Simulation summary

HSE06 hybrid DFT run on MnNiCa3O6 (R-3c, No. 167), -2.4% biaxial strain in the (11-20) plane (remark: not the ground state) finished: calculated VBM–CBM gap = 4.05 eV
evGW@r2SCAN run on Zr2La2SiO9 (C2/m, No. 12) finished: calculated VBM–CBM gap = 6.75 eV
MN12-SX run on ordered InP0.8Sb0.2 (R3m, No. 160) finished: calculated VBM–CBM gap = 0.00 eV
HSE12 run on WPt2S3Se3 (Cm) finished: calculated VBM–CBM gap = 0.00 eV
HSE06+D3(BJ) run on C14H10N4Se4 (P-1, No. 2), at 1 GPa finished: calculated VBM–CBM gap = 0.00 eV
r2SCANh run on MgCdHg2Se4 (P3m1), -3% biaxial strain in the (0001) plane, other dimensions held finished: calculated VBM–CBM gap = 0.63 eV
HSE06 hybrid DFT run on Pb2CdO3 (I4/mmm) finished: calculated VBM–CBM gap = 2.06 eV
PBEsol+D3 run on ordered Cs0.5K0.5ZnSb (P-3m1, No. 164) finished: calculated VBM–CBM gap = 0.62 eV
r2SCAN+D3(BJ) run on C12H4Cl4S4 (P21/c, No. 14), at 4 GPa finished: calculated VBM–CBM gap = 2.31 eV
r2SCANh run on C14H8Hg2I4S6 (P-1, No. 2), +2.25% biaxial strain in the (001) plane, other dimensions held finished: calculated VBM–CBM gap = 2.72 eV
GAM run on high-temperature trivanadium pentoxide (C2/c, No. 15) finished: calculated VBM–CBM gap = 0.00 eV [experiment: V3O5 (semiconducting low-temperature phase, P2/c): optical gap = 0.62 eV (single crystal, 296 K, direct-transition plot, approximate, reflectance)]
HSEsol run on C3H5N9 (P-1), +3% biaxial strain in the (001) plane finished: calculated VBM–CBM gap = 4.61 eV
r2SCAN meta-GGA run on Cd6HgSe5Te2 (R3m, No. 160) (remark: doubtful: the gap is so narrow that the bands may be crossed or inverted) finished: calculated VBM–CBM gap = 0.12 eV
DFT (PBEsol) run on ordered Ta0.5Nb0.5Au3Zn2 (P4/mmm, No. 123), at 5 GPa finished: calculated VBM–CBM gap = 0.00 eV
DFT (PBEsol) run on SnCuSb (P3m1, No. 156) finished: calculated VBM–CBM gap = 0.00 eV
HSE06 hybrid DFT run on silver arsenate (P-43n, No. 218), -2% biaxial strain in the (001) plane (remark: doubtful) finished: calculated VBM–CBM gap = 1.19 eV [experiment: unstrained Ag3AsO4 (P-43n): band gap = 1.6 eV (powder)]